garnet-type Ca3Fe2Ge3O12: calculated and measured properties

Volume
- calculated, r2SCAN+U: 11.74 Å³/atom
- measured: 11.69 Å³/atom (300 K, diffraction)

Néel temperature
- calculated, r2SCAN+U: 11 K
- measured: 11.5 K (garnet)
- measured: 12.6 K (garnet, Mössbauer spectroscopy)